Calculated properties

Er$_4$Co$_3$Ga$_8$Sn$_8$ [P4/mmm, #123] was studied in DFT (PBE), where its formation energy from the elements equals -0.30 eV atom⁻¹. In experiments on VN (Fm-3m), the formation enthalpy is -218 kJ/mol (face centred cubic). Within LAK, VN [Fm$\bar{3}$m, #225] is found to have a formation energy from the elements of -1.08 eV atom⁻¹. WRuN2 [P63/mmc] was studied in PET-MAD-S 1.6 (machine-learned potential), where its formation energy from the elements equals 0.03 eV atom⁻¹. Within DFT (PBEsol), AlInN$_2$ [P2/m, #10] (P2/m-ordered, unlike-pair fraction 67%) is found to have a formation energy from the elements of -0.36 eV atom⁻¹. A 2D sheet of Y$_3$Se$_4$ was studied in PET-MAD-S 1.6 (machine-learned potential), where its formation energy from the elements equals -2.08 eV atom⁻¹. ScCu$_2$InO$_4$ [C2/m, #12] was studied in MACE-MPA-0 (machine-learned potential), where its formation energy from the elements equals -1.87 eV atom⁻¹. AsSbSeTe2 [Imm2] was studied in DFT (PBE), where its formation energy from the elements equals 0.05 eV atom⁻¹. Within DFT-LDA, Fe$_3$CoPt$_3$Ni$_5$ [Pmmm, #47] (remark: doubtful: it includes the strain energy of another functional's geometry) is found to have a formation energy from the elements of -0.08 eV atom⁻¹. In experiments on PtSb2 (Pa-3), the formation enthalpy is -159.6 kJ/mol (powder, high-temperature direct synthesis calorimetry). Within r2SCAN meta-GGA, pyrite-type PtSb$_2$ is found to have a formation energy from the elements of -0.53 eV atom⁻¹. Within DFT (PBEsol), CuAlSn [I4mm, #107] is found to have a formation energy from the elements of 0.06 eV atom⁻¹. SrRuN2 [P4/nmm] was studied in PET-MAD-S 1.6 (machine-learned potential), where its formation energy from the elements equals -0.27 eV atom⁻¹. Within MACE-MPA-0 (machine-learned potential), SnPbO$_3$ [Amm2, #38] is found to have a formation energy from the elements of -1.53 eV atom⁻¹. Within DFT (PBE), CsRbPdHgI$_6$ [P4/nmm, #129] is found to have a formation energy from the elements of -0.89 eV atom⁻¹. In experiments on SnO (P4/nmm), the formation enthalpy is -285.8 kJ/mol, or -1.481 eV/atom (298 K, Barin thermochemical tables). Within DFT-LDA, SnO [Pmn2$_1$, #31] is found to have a formation energy from the elements of -1.29 eV atom⁻¹. Within r2SCAN+rVV10, In$_3$GaSe$_3$S [P3m1, #156] (remark: doubtful: it includes the strain energy of another functional's geometry) is found to have a formation energy from the elements of -0.66 eV atom⁻¹. Au$_2$Ga$_2$S$_3$Se [P3m1, #156] was studied in PBE+D3(BJ), where its formation energy from the elements equals -0.18 eV atom⁻¹. TlGaSSe [P3m1] was studied in PBE+D3(BJ), where its formation energy from the elements equals -0.37 eV atom⁻¹. Within DFT (PBEsol), Ir$_2$PtNiSi$_4$ [Pm, #6] is found to have a formation energy from the elements of -0.70 eV atom⁻¹. InGaSe$_2$ [R3m, #160] was studied in PBEsol+D3(BJ), where its formation energy from the elements equals -0.46 eV atom⁻¹. Lu2Pd2Si [P4/mbm] was studied in PET-OMat-S (machine-learned potential), where its formation energy from the elements equals -0.79 eV atom⁻¹. Within r2SCAN meta-GGA, MgTi$_{11}$Si$_8$ [P4/m, #83] (remark: doubtful: it includes the strain energy of another functional's geometry) is found to have a formation energy from the elements of -0.73 eV atom⁻¹. Measurements on Si3N4 (phase not stated) find a formation enthalpy of -787.8 kJ/mol (298.15 K). willemite-II Si$_3$N$_4$ [I$\bar{4}$3d, #220] was studied in MS2, where its formation energy from the elements equals -1.09 eV atom⁻¹. Within r2SCAN+rVV10, InB$_2$As$_3$ [Fmm2, #42] is found to have a formation energy from the elements of 0.36 eV atom⁻¹. Within rev-vdW-DF2, W$_4$SSe$_7$ [P3m1, #156] is found to have a formation energy from the elements of -0.60 eV atom⁻¹. Ba3CoRuO6 [C2/c] was studied in PBE+U, where its formation energy from the elements equals -2.34 eV atom⁻¹. As measured, MgSeO4 (phase not stated) has a formation enthalpy of -968.51 kJ/mol (298 K). Within LAK, MgSeO$_4$ [Cmcm, #63] (remark: doubtful: it includes the strain energy of another functional's geometry) is found to have a formation energy from the elements of -1.65 eV atom⁻¹. Ti$_3$SiC$_4$ [P$\bar{4}$3m, #215] was studied in DFT (PBEsol), where its formation energy from the elements equals -0.05 eV atom⁻¹. Measurements on YN (Fm-3m) find a formation enthalpy of -299.2 kJ/mol, or -1.551 eV/atom (cubic, 298 K). rock-salt YN [Fm$\bar{3}$m, #225] was studied in DFT (PBE), where its formation energy from the elements equals -1.73 eV atom⁻¹. HgZnSSe [P4/mmm, #123] was studied in DFT (PBEsol), where its formation energy from the elements equals -0.24 eV atom⁻¹. Ge2Sn2SeTe3 [P4/mmm] was studied in DFT (PBE), where its formation energy from the elements equals -0.18 eV atom⁻¹. As measured, TiRh (phase not stated) has a formation enthalpy of -143 kJ/mol (calorimetry at 1400 K, high-temperature mixing calorimetry). Within revPBE, TiRh [P$\bar{6}$m2, #187] is found to have a formation energy from the elements of -0.46 eV atom⁻¹. InGaAl8As10 [Cm] was studied in r2SCAN+rVV10 (remark: doubtful: it includes the strain energy of another functional's geometry), where its formation energy from the elements equals -0.55 eV atom⁻¹.